Simulation summary

GGA-PBEsol gives cubic Ta4Si3C (Pm-3m) (remark: doubtful: it includes the strain energy of another functional's geometry) an alloy formation enthalpy from the Fm-3m parent compounds TaC and TaSi of 310.5 meV/atom.
PET-OMat-S (machine-learned potential) predicts that rock salt ZnSe has a largest normal-mode wavenumber at the simulation cell's Brillouin-zone center of 164.3 1/cm.
GGA-PBEsol gives a neutral Al-on-Pt antisite in B20 PtAl (P213) (32-atom cell, Al-rich) a formation enthalpy of -0.1 eV.
GGA-PBE gives Ag4In3Sn (Pmm2) a mass density of 8.403 g/cm^3, a mean nearest-neighbor separation of 2.878 Å, a lattice parameter along the a axis of 3.545 Å, a unit cell dimension b of 4.650 Å, a unit cell dimension c of 10.73 Å and an average distance d_avg from Ag to the 9 nearest atoms of 2.983 Å.
PET-OMAD-S (machine-learned potential) predicts that a neutral Al vacancy (site 1 of 4) in Al8C3Si3 (P-1) (28-atom cell, from the pure elements) has a formation enthalpy of 0.9 eV.
vdW-DF-cx gives rhombohedral AlAuTe2 (R3m) (remark: doubtful: it includes the strain energy of another functional's geometry) an enthalpy of formation of 0.0 eV/atom.
Experiment gives the (111) surface of Au (Fm-3m) a work function of 5.3 eV (single crystal, (111) face). GGA-PBEsol gives a (111)-oriented surface of Au (9.4 Å thick) a vacuum work function of 5.3 eV.
SevenNet-l3i5 (machine-learned potential) predicts that monoclinic AlSc3In2N6 (Cm) has an enthalpy of formation of -1.0 eV/atom.
r²SCAN+rVV10 predicts that a (0001)-oriented surface of C40 TaSi2 (8.7 Å thick) has a density of states within about 0.2 eV of the Fermi energy of 0.666 states/eV per atom.
PET-OMat-S (machine-learned potential) gives orthorhombic Ni2CoFe3 (Pmmm) (remark: without LO-TO splitting) an ω_max(Γ) of 286 1/cm.
GGA-PBEsol gives monoclinic AlGa2P2As (Cm) an enthalpy of formation of -0.4 eV/atom.
AM05 gives orthorhombic ordered TiSi0.75Ge0.25 (Fmmm) (remark: doubtful: it includes the strain energy of another functional's geometry) an enthalpy of formation of -0.6 eV/atom.
In experiments on CrCl3 (C2/m), the band gap is 2.68 eV (film, 1 layer, 4.3 K, scanning tunnelling spectroscopy). HSE03 predicts that a two-dimensional structure of monoclinic CrCl3 (C2/m) (1L nanosheet) has a computed E_gap of 3.7 eV.
LDA (VWN) gives 1T-TaSe2 (P-3m1) a density of states within about 0.2 eV of the Fermi energy of 0.488 states/eV per atom and a mean Fermi speed of 5.719 10⁵ m/s.
GGA-PBEsol gives Ag-site Cd (Cd_Ag) (next to 6 Ag and 6 In) in monoclinic InAg (Pm) (doped with 10% cadmium) a density of states within about 0.4 eV of the Fermi energy of 0.321 states/eV per atom.
WC gives a neutral H interstitial in Ge3Si3N8 (P-6) (28-atom cell, from the pure elements) (remark: doubtful: it includes the strain energy of another functional's geometry) a formation enthalpy of 2.5 eV.
r²SCAN+rVV10 gives a sheet of PbO (P4/nmm) (4 layers) an EA of 2.6 eV.
SevenNet-0 (machine-learned potential) gives monoclinic Bi2Sb2Se3Te3 (Pm) an enthalpy of formation of -0.3 eV/atom.
As measured, the (001) surface of Cu (Fm-3m) has a work function of 4.59 eV (fcc, single crystal, (001) face). GGA-PBEsol predicts that a (001)-oriented surface of Cu (7.1 Å thick) has a vacuum work function of 4.6 eV.
PBE0@PBE gives a (001)-oriented surface of monoclinic ordered Ge0.25Si0.75 (P2/m) (13.4-Å-thick slab passivated with hydrogen) an ionisation energy of 5.1 eV.
GGA-PBE predicts that a (010)-oriented surface of monoclinic TaScO4 (C2/c) (16.2 Å thick) has an E_surf of 0.9 J/m2.
GGA-PBE gives the (11-20) surface of Si2CGe (P3m1) (5.1 Å film) (remark: doubtful: it includes the strain energy of another functional's geometry) an E_surf of 0.6 J/m2.
LDA+SOC predicts that trigonal Al4TeSeS2 (P3m1) has a computed energy separation between the highest filled and lowest empty states of 0.000 eV.
optB88-vdW gives S-site B (B_S) in orthorhombic IrSbS (Pmn2_1) (sublattice concentration 1/8) (remark: doubtful: it includes the strain energy of another functional's geometry) a substitution energy of 3.2 eV.
GGA-PBE gives a two-dimensional structure of W4S3O5 (remark: doubtful) an ionisation energy of 5.2 eV.
GGA-PBEsol predicts that monoclinic Sn2Ge2TeSe3 (Cm) (remark: doubtful: the cell and its end members may not have kept one structure) has an alloy formation enthalpy from the Cm parent compounds SnGeTe2 and SnGeSe2 of 5.924 meV/atom.
GGA-PBEsol predicts that tetragonal CdZnHg2Te4 (I-42m) has an enthalpy of formation of -0.3 eV/atom.
GLLB-SC predicts that orthorhombic MoZn3N4 (Pmn2_1) has a hole effective mass (harmonic mean over directions) of 1.460 m_0.
PET-OMAD-S (machine-learned potential) gives a neutral Ge-site vacancy (V_Ge) (site 2 of 4) in monoclinic Sn2Ge2SSe3 (Pm) (32-site supercell, all Δμ = 0 relative to the elemental phases) (remark: doubtful: it includes the strain energy of another functional's geometry) a formation enthalpy of 1.4 eV.
In experiments on Nb2O5 (phase not stated), the formation enthalpy is -455.2 kcal/mol (298 K, combustion calorimetry). LAK predicts that monoclinic Nb2O5 (Cm) (remark: doubtful: it includes the strain energy of another functional's geometry) has an enthalpy of formation of -3.0 eV/atom.
GGA-PBE predicts that Si-site Ge (Ge_Si) (site 1 of 3) in orthorhombic ordered Hf0.25Ti0.75Si2 (C222) (sublattice concentration 1/16) (remark: doubtful: it includes the strain energy of another functional's geometry) has a substitution energy of 0.4 eV.
r²SCAN predicts that a (10-10)-oriented surface of trigonal Sn3CuAu2 (P-3m1) (3.7 Å thick) has a vacuum work function of 4.5 eV.